DFT (PBEsol) run on cubic Si in No. 221, (111) biaxial strain, ε = +1% finished: lattice constant a = 2.520 Å, density = 2.914 g/cm³, mean distance to the nearest neighbour = 2.520 Å, shortest distance from Si to its first shell of neighbours = 2.520 Å, longest distance from Si to its first shell of neighbours = 2.520 Å, strain normal to the (111) plane = -1.379 %; vs experiment: unstrained Si (diamond cubic, Fd-3m): density 2.34 g/cm³ (293 K)
DFT (PBEsol) run on rhombohedral Ru2Ir2Co in No. 160, under uniaxial strain of +4.5% in the [0001] direction, other dimensions fixed finished: mean distance to the nearest neighbour = 2.650 Å, shortest distance from Co to its first shell of neighbours = 2.631 Å, longest distance from Co to its first shell of neighbours = 2.695 Å
SCAN run on monoclinic GaAl3PAs3 in No. 8, ε_[010] = -0.8%, uniaxial finished: hole mass (harmonic mean over directions) = 0.238 m_e
SCAN run on zinc-blende SiGe, (110) biaxial strain, ε = +2.4% finished: calculated smallest direct gap = 1.404 eV
HSE06 hybrid DFT run on vacancy-ordered double perovskite Rb2SnCl6 in Fm-3m, +3% uniaxial strain along [110], other dimensions held finished: calculated smallest direct gap = 3.878 eV; vs experiment: unstrained Rb2SnCl6 (Fm-3m): optical gap 4.42 eV (powder, diffuse reflectance)
GW (G₀W₀@PBE) run on cubic K2TaNbO6 in No. 225, 7.5 GPa finished: calculated band gap = 3.11 eV; vs experiment: KTa0.5Nb0.5O3 (alloy) at ambient pressure: band gap 3.6 eV
MACE-MPA-0 (machine-learned potential) run on monoclinic Ge2Si3O10 in No. 5, (001) biaxial strain, ε = +0.5% finished: energy relative to the unstrained cell = 0.273 meV/atom, mean in-plane stress, positive in tension = 0.395 GPa
DFT (PBE) run on Sr2ZrTiO6 in P4mm finished: energy relative to the Amm2 structure = 7.86 meV/atom
TPSS run on orthorhombic WMoSi4 in No. 67 finished: calculated band gap = 0.00 eV
DFT (PBEsol) run on Fe3Co5 in Pmm2, +1.6% biaxial strain in the (010) plane, other dimensions held (remark: doubtful) finished: mean distance to the nearest neighbour = 2.419 Å, shortest distance from Co to its first shell of neighbours = 2.412 Å, longest distance from Co to its first shell of neighbours = 2.492 Å
DFT (PBEsol) run on tetragonal Sr2CaHf2O7 in No. 107, 4.5 GPa finished: calculated band gap = 3.63 eV
DFT-LDA run on orthorhombic GaAl2BAs4 in No. 25 finished: calculated band gap = 0.70 eV